Calculated properties

C₁₀H₁₄N₄O₃ (space group P-1), at p = 2 GPa; LDA; volume per atom 7.8 Å3/atom [measured: C10H14N4O3 (P-1) at ambient pressure: volume = 9.83 Å³/atom (298 K, diffraction)]
Ba₂AlGeP (space group P2₁/m); r2SCAN; volume per atom 32.9 Å3/atom